Simulation summary

Within r2SCAN+rVV10, LaMg3Sb3 [No. 148] is found to have a cell volume per atom of 30.8 Å³ per atom.
Within r2SCAN+rVV10, Hg2CdTe2S [No. 36] is found to have a cell volume per atom of 31.3 Å³ per atom.
BaZnGa [Imm2] was studied in r2SCAN+rVV10, where its cell volume per atom equals 25.5 Å³ per atom.
Within r2SCAN, HfFe6Ge6 [No. 191] is found to have a cell volume per atom of 13.8 Å³ per atom. Experimentally, HfFe6Ge6 (P6/mmm) has a volume of 13.47 Å³/atom (diffraction).
Within r2SCAN0, Ba9Ca17ZnO27 [No. 156] is found to have a cell volume per atom of 15.8 Å³ per atom.
Within r2SCAN, ordered Hf0.5Ti2.5C2 [No. 12] is found to have a cell volume per atom of 12.7 Å³ per atom.
Within vdW-DF3-opt2, YAlC [No. 63] is found to have a cell volume per atom of 16.1 Å³ per atom.
Within r2SCAN, Rb2GeSe3 [No. 2] is found to have a cell volume per atom of 34.9 Å³ per atom. In the lab, Rb2GeSe3 (C2/m) shows a volume of 33.99 Å³/atom (diffraction).